Simulation summary

| crystal | space group | system | experiment | method | remark | result |
|---|---|---|---|---|---|---|
| cubic perovskite MoCaO3 | - | at 3 GPa | MoCaO3 (Pnma) at ambient pressure: volume = 11.84 Å³/atom (diffraction) | DFT (PBEsol) | - | volume 11.9 Å³/atom |
| AlPtMo6 | Pm-3 | -3% uniaxial strain along [110] | - | EAM (force field) | - | energy relative to the unstrained cell 11.56 meV/atom; uniaxial stress, positive in tension -7.484 GPa |
| TiO2(B) | C2/m | - | band gap = 3.0 eV (TiO2 (B), n-type) | PBE0 | - | calculated band gap 5.14 eV |
| brownmillerite Sr2In2O5 | Ima2 | +1.6% uniaxial strain along [100] | unstrained Sr2In2O5 (Ima2): volume = 15.46 Å³/atom (diffraction) | DFT (PBE) | - | volume 16.5 Å³/atom |
| VTaCSi | R3m | +2.4% biaxial strain in the (0001) plane | - | AM05 | - | volume 12.8 Å³/atom |
| V4C3N | Pm-3m | - | - | GFN1-xTB (tight binding) | - | bulk modulus 208 GPa |
| AlNaTe2 | P3m1 | - | - | DFT (PBEsol) | - | density 3.693 g/cm³; mean distance to the nearest neighbour 2.651 Å; lattice constant a 4.388 Å; lattice constant c 8.230 Å; mean distance from the Na site to its 4 nearest neighbours 2.983 Å |
| InNaCs2I6 | P4/mmm | - | - | PET-OMAD-S (machine-learned potential) | without LO-TO splitting | highest zone-center phonon 187 cm-1 |